First-principles data

WC gives IrCu (space group R-3m) (started as C2/m) (remark: doubtful: it includes the strain energy of another functional's geometry) an E − E(CuPt-type) of -10.11 meV atom⁻¹. DFT-PBE gives ScGe2BiSe5 (space group P3m1) a density of states within about 0.2 eV of the Fermi energy of 0.214 states/eV per atom. PBE+D3(BJ) predicts that ordered TiS0.5Se1.5 (space group P3m1, trigonal) has a ρ of 4.942 g/cm^3, a nearest-neighbor distance averaged over all atoms of 2.514 Å, a unit-cell edge length a of 3.414 Å, a lattice parameter c of 12.14 Å and an average nearest-neighbor distance at the 6-coordinate Ti site of 2.528 Å. EAM (force field) gives Co4Fe5Ni (space group P4/mmm, tetragonal) (remark: without LO-TO splitting) a highest Γ-point phonon frequency of 286 cm⁻¹. DFT-PBEsol gives BCr (space group Pnma, orthorhombic) a density of states within about 0.2 eV of the Fermi energy of 0.829 states/eV per atom. DFT-PBE gives CSi (space group Pmm2, orthorhombic) (biaxial ε∥ = +4.5%, (100) plane) a density of states within about 0.4 eV of the Fermi energy of 0.180 states/eV per atom. GFN1-xTB (tight binding) predicts that ordered Sn0.5Si0.125Ge0.375 (space group P3m1, trigonal) (biaxial ε∥ = -1.5%, (0001) plane) has a strain energy per atom of 3.846 meV atom⁻¹ and an avg. in-plane stress (+ = tension) of -1.450 GPa. DFT-PBEsol predicts that Ni3Si (space group Pm-3m, cubic) (biaxial ε∥ = +2%, (001) plane) (remark: without LO-TO splitting) has a highest Γ-point phonon frequency of 332 cm⁻¹. r2SCAN+rVV10 gives WMoS2Te2 (space group P-6m2) (at 2 GPa) a volume per atom of 20.7 Å³ per atom. DFT-PBEsol predicts that ScInSi2O7 (space group C2) (-2% biaxial strain in the (001) plane) has a distance from Sc to its farthest first-shell neighbor of 2.136 Å and an ε⊥ (normal to the (001) plane) of 2.180 %. DFT-PBE predicts that AgNaO (space group P-42m, tetragonal) (remark: doubtful) has a hole effective mass (harmonic mean over directions) of 1.092 m_0. HSE06@PBE gives HfMgO3 (space group I4/mcm, tetragonal) a calculated smallest direct gap of 3.617 eV. DFT (r2SCAN) gives ReTe4W (space group Cm, monoclinic) (remark: doubtful: it includes the strain energy of another functional's geometry) a heat of formation of 0.03 eV atom⁻¹. DFT (r2SCAN) predicts that CuMgO4Pb2 (space group P4/mmm, tetragonal) has a volume per atom of 16.0 Å³ per atom. MACE-MPA-0 (machine-learned potential) predicts that orthorhombic CaCl2 (space group Pnnm) (+1% biaxial strain in the (100) plane) (remark: doubtful) has a strain energy per atom of 0.794 meV atom⁻¹ and an avg. in-plane stress (+ = tension) of 0.379 GPa. DFT-PBE predicts that Al3Cu2Ru (space group Fmm2, orthorhombic) has a density of states within about 0.2 eV of the Fermi energy of 0.440 states/eV per atom. r2SCAN+D4 gives ordered Mg0.5Zn0.5Cu3 (space group P4/mmm, tetragonal) (biaxial ε∥ = -0.8%, (110) plane) a density of states within about 0.2 eV of the Fermi energy of 0.280 states/eV per atom. DFT-PBE predicts that wurtzite CdS (space group P6_3mc, hexagonal) has a VRH shear modulus G of 17.46 GPa, a Hill-averaged Young's modulus of 47.29 GPa, an elastic stiffness coefficient c11 of 79.00 GPa, an elastic stiffness coefficient c12 of 45.26 GPa and an elastic stiffness coefficient c13 of 37.95 GPa. Experiment gives it a shear modulus of 15 GPa (hexagonal, 293 K, polycrystal average from single-crystal data), a Young's modulus of 45 GPa, a C11 of 86.5 GPa, a C12 of 52.08 GPa (hexagonal, single crystal, 298 K) and a C13 of 45.67 GPa (B4 (α-ZnS type), 300 K). r2SCAN+SOC gives BiClTe (space group P6_3mc, hexagonal) (+0.75% [0001] uniaxial strain) an electron effective mass of 0.49 m_0. Experimentally, BiClTe (P63mc) has an electron mass of 0.2 m_e (doped, in the basal plane, Shubnikov-de Haas oscillations). DFT-PBE predicts that Ni2Ta (space group I4/mmm, tetragonal) has a volume per atom of 13.3 Å³ per atom. Experiment gives it a volume of 13.23 Å³/atom (diffraction). DFT-PBE predicts that AlAsBiIn (space group R3m, rhombohedral) (remark: without LO-TO splitting) has a highest Γ-point phonon frequency of 327 cm⁻¹. PBE+D4 gives ordered InAs0.5Sb0.5 (space group P3m1, trigonal) a volume per atom of 32.0 Å³ per atom. PET-OMAD-S (machine-learned potential) gives Li2CaI4 (space group P-42m) a VRH shear modulus G of 2.60 GPa, a Hill-averaged Young's modulus of 7.15 GPa, an elastic stiffness coefficient c11 of 11.86 GPa, an elastic stiffness coefficient c12 of 8.91 GPa, an elastic stiffness coefficient c13 of 8.31 GPa and an elastic stiffness coefficient c33 of 12.39 GPa. DFT-PBEsol predicts that InRuSn4 (space group I4/mcm) has a bulk modulus B0 of 76 GPa.